Calculated properties

HSE06 gives CdZnMg4O6 (space group C2, #5) (+2% uniaxial strain along [010]) a theoretical band gap of 3.64 eV.
DD-RSH-CAM gives C4H10N2O4 (space group P212121) (-1.5% biaxial strain in the (001) plane) a theoretical band gap of 9.66 eV. In the lab, unstrained C4H10N2O4 (P212121) shows an optical gap of 5.1 eV (single crystal, UV-vis absorbance and diffuse reflectance edge).
HSE06 gives cubic ScK3F6 a theoretical band gap of 8.28 eV.
r2SCAN+D3(BJ) gives AuNCO (space group R-3, #148) (on the lattice of AgNCO) a theoretical band gap of 1.95 eV.
HISS gives SnZn4Cu5 (space group P4/mmm, #123) a theoretical band gap of 0.00 eV.
PBEsol gives ScBi2SeS3Cl (space group Cm) (-0.75% biaxial strain in the (001) plane) (remark: doubtful: it relaxed to a cell whose proportions differ from the given one's by over 8%) a theoretical band gap of 1.41 eV.
GW (G0W0@HSE06) predicts that ScGe2SbTe5 (space group P3m1, #156) has a theoretical band gap of 0.69 eV.
rev-vdW-DF2 gives Zn3SiO2F6 (space group P-3m1, #164) a theoretical band gap of 3.22 eV.
HSEsol gives HfTiMo2N2 (space group Pm) (+6.75% shear strain between [001] and [010]) a theoretical band gap of 0.00 eV.
vdW-DF-cx predicts that ordered HfSe1.8Te0.2 (space group P3m1, #156) (+2% biaxial strain in the (0001) plane) has a theoretical band gap of 0.00 eV.
PBEsol+SOC predicts that NiPt3 (space group P4/mmm, #123) (+0.8% uniaxial strain along [001]) has a theoretical band gap of 0.00 eV.
DD-PBE0 gives C26H18Se2 (space group P-1, #2) (at 2 GPa) a theoretical band gap of 3.19 eV.
HSE06 gives Ni3Mo (space group R-3m, #166) (on the lattice of MoPd3) a theoretical band gap of 0.00 eV.
HSE06 gives Cs2Rh2NiS4 (space group Fmmm) a theoretical band gap of 1.30 eV.
v2-sregTM gives GaHfB4 (space group Immm, #71) a theoretical band gap of 0.00 eV.
PBEsol+DMFT predicts that CMn2 (space group P-3m1) has a theoretical band gap of 0.00 eV.